{"formula": "YNiHgSi2", "sg": "I-4m2", "xc": "PBEsol+DMFT", "largest screened d-shell local moment in the paramagnetic phase [Bohr magnetons]": 0.026, "max. d-shell μ_inst [Bohr magnetons]": 0.940, "quasi-particle mass in units of the bare band mass": 1.107}
{"formula": "cubic LuIr4Au", "sg": "F-43m, #216", "xc": "WC", "density of states within about 0.2 eV of the Fermi energy [states/eV per atom]": 1.119}
{"formula": "tetragonal ordered In2.5Ga0.5S4", "sg": "I-4, #82", "case": "+2% [110] uniaxial strain", "xc": "r2SCAN+D3(BJ)-ATM", "atomic volume [Å^3/atom]": 23}
{"formula": "monoclinic Na4AuI2Cl", "sg": "P2/m, #10", "xc": "MACE-MPA-0+D3(BJ) (machine-learned potential)", "wavenumber of the lowest-lying optical phonon at the Brillouin zone centre (negative if imaginary) [cm^-1]": 28.86}
{"formula": "tetragonal La3ZnIn2", "sg": "P4/mmm, #123", "case": "ε_biax = +2.25% in the (001) plane", "xc": "PET-MAD-S 1.6 (machine-learned potential)", "atomic volume [Å^3/atom]": 29}
{"formula": "tetragonal Cs2GaF5", "sg": "P4/mmm, #123", "xc": "DFT-r2SCAN", "atomic volume [Å^3/atom]": 22}
{"formula": "rhombohedral PbSb2SnO6", "sg": "R3, #146", "xc": "MACE-MPA-0+D3(BJ) (machine-learned potential)", "single-crystal elastic constant C44 [GPa]": 4.90, "Poisson's ratio ν_H in the Hill approximation": 0.348, "v_L (polycrystal) [km s⁻¹]": 2.773, "transverse acoustic velocity v_T in polycrystalline form [km s⁻¹]": 1.339, "θ_D from elastic constants [K]": 168.9}
{"formula": "hexagonal CaAu2Al", "sg": "P6_3/mmc, #194", "xc": "BLYP", "density of states within about 0.2 eV of the Fermi energy [states/eV per atom]": 0.414}
{"formula": "rhombohedral ordered In0.6Al0.4P0.8Sb0.2", "sg": "R3m, #160", "case": "ε_biax = +1.5% in the (0001) plane", "xc": "DFT-r2SCAN", "E_strained − E_unstrained [meV atom⁻¹]": 4.889, "average in-plane stress (tensile positive) [GPa]": 2.030}
{"formula": "orthorhombic Mg3Mo2WRh6", "sg": "Cmmm, #65", "xc": "DFT-PBEsol", "enthalpy of formation [eV atom⁻¹]": -0.3}
{"formula": "rhombohedral Cs2Na2HgAs2", "sg": "R-3m, #166", "xc": "DFT-HSE06", "wavenumber of the lowest-lying optical phonon at the Brillouin zone centre (negative if imaginary) [cm^-1]": 26.94}
{"formula": "ZrAuAl", "sg": "P63/mmc", "xc": "HSEsol", "density of states within about 0.2 eV of the Fermi energy [states/eV per atom]": 0.403, "polycrystalline shear modulus in the Voigt-Reuss-Hill approximation [GPa]": 82.03, "VRH Young's modulus [GPa]": 207.1, "single-crystal elastic constant C11 [GPa]": 281.0, "single-crystal elastic constant C12 [GPa]": 98.84, "single-crystal elastic constant C13 [GPa]": 99.95}
{"formula": "Sc3In2Al2N7", "sg": "R-3m", "case": "+1% biaxial strain in the (0001) plane", "xc": "DFT-PBEsol", "E_strained − E_unstrained [meV atom⁻¹]": 3.244, "average in-plane stress (tensile positive) [GPa]": 4.760}
{"formula": "monoclinic HgGa2PbCl4", "sg": "C2/m, #12", "xc": "DFT-r2SCAN", "directionally averaged hole effective mass (harmonic mean) [m0]": 0.636}
{"formula": "orthorhombic Zr4CN", "sg": "Cmmm, #65", "case": "ε_biax = +2% in the (010) plane", "xc": "HSEsol", "remark": "without LO-TO splitting", "highest-frequency Γ mode without LO–TO splitting [cm^-1]": 616}
{"formula": "Pt4Zn", "sg": "I4/m", "xc": "HISS", "single-crystal elastic constant C33 [GPa]": 306.0, "single-crystal elastic constant C44 [GPa]": 96.52, "Poisson's ratio ν_H in the Hill approximation": 0.375, "v_L (polycrystal) [km s⁻¹]": 4.134, "transverse acoustic velocity v_T in polycrystalline form [km s⁻¹]": 1.851, "θ_D from elastic constants [K]": 253.1}
{"formula": "TaTi2Al4", "sg": "I4/mmm", "xc": "DFT-r2SCAN", "phonon-limited basal-plane resistivity at 300 K [uOhm cm]": 64.14, "c-axis electron-phonon resistivity at 300 K [uOhm cm]": 23.88, "electron-phonon coupling strength λ": 0.355, "conduction-electron mean free path at 300 K [nm]": 4.878}
{"formula": "tetragonal VSb2", "sg": "I4/mcm, #140", "case": "ε_biax = -2% in the (110) plane", "xc": "r2SCAN+D3(BJ)", "atomic volume [Å^3/atom]": 19, "measured": "unstrained VSb2 (I4/mcm): volume = 20.18 Å³/atom (293 K, diffraction)"}
{"formula": "tetragonal Ni4Al", "sg": "I4/m, #87", "xc": "DFT-r2SCAN", "a-axis length [Å]": 5.534, "unit cell dimension c [Å]": 3.547, "density [g/cm3]": 8.004, "mean nearest-neighbour distance [Å]": 2.442, "average distance between Ni and its 12 nearest neighbours [Å]": 2.484}
{"formula": "rhombohedral CrMo3Ru2", "sg": "R-3m, #166", "case": "under biaxial strain of +2.4% in the (11-20) plane, other dimensions fixed", "xc": "DFT-r2SCAN", "E_strained − E_unstrained [meV atom⁻¹]": 29.93, "average in-plane stress (tensile positive) [GPa]": 12.84}
{"formula": "LaYTa2O8", "sg": "P2", "case": "+2.4% biaxial strain in the (001) plane", "xc": "DFT-r2SCAN", "atomic volume [Å^3/atom]": 13}
{"formula": "MgPdCuGa", "sg": "F-43m", "xc": "WC", "density of states within about 0.2 eV of the Fermi energy [states/eV per atom]": 0.301, "mean magnitude of the group velocity on the Fermi surface [10⁵ m/s]": 10.86}
{"formula": "Ca3Cu2O5", "sg": "Immm", "xc": "DFT-PBEsol", "θ_D from elastic constants [K]": 564.0}
{"formula": "tetragonal ordered Mg0.5Zn0.5La", "sg": "P4/mmm, #123", "xc": "vdW-DF2", "atomic volume [Å^3/atom]": 31}